Computed values

GeSn3O4, free-standing 2D crystal
functional: HSE06@PBE
CBM depth below vacuum: 2.4 eV

fcc Ti
functional: r2SCAN
V/N: 17 A^3/atom
observed: Ti (P63/mmc): volume = 17.66 Å³/atom (diffraction)

Al2PSb (R3m)
functional: PBEsol
bulk modulus K: 66 GPa

monoclinic AgCoTe4 (P2/m)
functional: rev-vdW-DF2
V/N: 25 A^3/atom

WMo3S8 (Imm2)
functional: vdW-DF-C09
remark: doubtful: it includes the strain energy of another functional's geometry
formation energy per atom: -1.2 eV atom⁻¹

C11b MoSi2
functional: MACE-MPA-0 (machine-learned potential)
V/N: 14 A^3/atom
observed: volume = 13.42 Å³/atom (diffraction)

tetragonal KCsHCl (P4mm), +2.4% uniaxial strain along [001]
functional: PBEsol
effective mass of electrons: 0.88 mₑ

trigonal Al2GaN3 (P3m1), P3m1 order with 33% unlike pairs
functional: r2SCAN
computed min. direct gap: 3.967 eV
observed: Al2GaN3 (alloy, P63mc): band gap = 4.87 eV (film, optical transmittance and reflectance)

trigonal SiC (P3m1)
functional: r2SCAN
formation energy per atom: -0.4 eV atom⁻¹
observed: SiC (phase not stated): formation enthalpy = -66.2 kJ/mol (298 K)

hexagonal GaBe3 (P-6m2)
functional: PBE
remark: doubtful: it includes the strain energy of another functional's geometry
formation energy per atom: 0.4 eV atom⁻¹

orthorhombic Sn2NiCu2Ag3 (Pmm2), -1.5% biaxial strain in the (010) plane
functional: PBEsol
longest Ni bond length in the first coordination shell: 2.889 Å
strain perpendicular to the (010) plane: 1.878 %

NbWSSe3 (P3m1), +1% biaxial strain in the (0001) plane
functional: GFN1-xTB (tight binding)
V/N: 18 A^3/atom

HfWO4 (I-4m2), on the lattice of HfTiO4
functional: PBE
density of electronic states g(E) within roughly 0.2 eV on either side of the Fermi level: 0.485 states/eV per atom

tetragonal InCr2 (I4/mmm)
functional: PBEsol
density of electronic states g(E) within roughly 0.2 eV on either side of the Fermi level: 0.912 states/eV per atom
average electron speed at the Fermi level: 2.848 10⁵ m/s
G_Hill: 89.33 GPa
aggregate Young's modulus Y (VRH): 229.4 GPa
c11: 313.3 GPa
c12: 114.8 GPa

HfMoO5 (Pmn21)
functional: PBEsol
V/N: 14 A^3/atom

PdS2 (Pa-3), on the lattice of PdSe2
functional: r2SCAN
density of electronic states g(E) within roughly 0.4 eV on either side of the Fermi level: 0.608 states/eV per atom
c11: -14.43 GPa
c12: 64.99 GPa
c44: 28.51 GPa

PbSi3Ge4 (Amm2), +6.75% shear strain between [001] and [010]
functional: PBE
remark: doubtful
energy relative to the unstrained structure: 14.59 meV/atom

monoclinic CdCaBr4 (C2/m)
functional: PBE+D3(BJ)
V/N: 30 A^3/atom

hexagonal AlGaIn2O6 (P-6m2), +1% biaxial strain in the (0001) plane, other dimensions held
functional: GW (G0W0@PBE)
computed energy gap: 3.2 eV

LaTeVO6 (Cc)
functional: PBE+U
net magnetization: 0.2 μB per atom

MgAg3 (Pm-3m), on the lattice of MgPd3
functional: PBEsol
bulk modulus K: 181 GPa

tetradymite-type Sb2SeTe2 (R-3m), +1.5% uniaxial strain along [11-20]
functional: PBE+D3(BJ)
V/N: 30 A^3/atom
observed: unstrained Sb2SeTe2 (R-3m): volume = 30.32 Å³/atom (302 K, diffraction)

L12 Rh3V, +2.4% uniaxial strain along [001], other dimensions held
functional: MACE-MPA-0 (machine-learned potential)
energy relative to the unstrained structure: 9.936 meV/atom
uniaxial stress (+ tensile, − compressive): 9.318 GPa

trigonal Te (P3121)
functional: PBE+D3(BJ)
V/N: 32 A^3/atom
observed: volume = 33.77 Å³/atom (diffraction)

NaCl-type CeTe, -0.75% biaxial strain in the (001) plane
functional: CHGNet 0.3.0 (machine-learned potential)
V/N: 32 A^3/atom
observed: unstrained CeTe (Fm-3m): volume = 31.95 Å³/atom (diffraction)

rhombohedral CoLiOSe (R3m)
functional: PBEsol
remark: doubtful
direction-averaged optical dielectric constant: 12.74
isotropically averaged refractive index n(λ → ∞): 3.569

rhombohedral SrBaO2 (R-3m), -4.5% biaxial strain in the (0001) plane, other dimensions held
functional: PBE
mean nearest-neighbor separation: 2.594 Å
minimum first-shell distance around Ba: 2.693 Å
longest Ba bond length in the first coordination shell: 2.693 Å

monoclinic IrOsS4 (P2/m)
functional: rVV10
V/N: 18 A^3/atom

orthorhombic NbTiS4 (Cmmm)
functional: PBEsol
minimum optical phonon frequency ω_min at the Γ point (imaginary modes negative): 52.88 cm-1

h-BN, +3% uniaxial strain along [1-100], other dimensions held
functional: r2SCAN+rVV10
computed min. direct gap: 3.972 eV
observed: BN (hexagonal (layered), P63/mmc): smallest direct gap = 6.42 eV (film, 300 K, photocurrent excitation spectroscopy)

ZrP2 (P6/mmm)
functional: MACE-MPA-0 (machine-learned potential)
formation energy per atom: -0.3 eV atom⁻¹

hexagonal NbB2, +2% uniaxial strain along [0001]
functional: LDA
remark: without LO-TO splitting
ω_max(Γ): 820 cm-1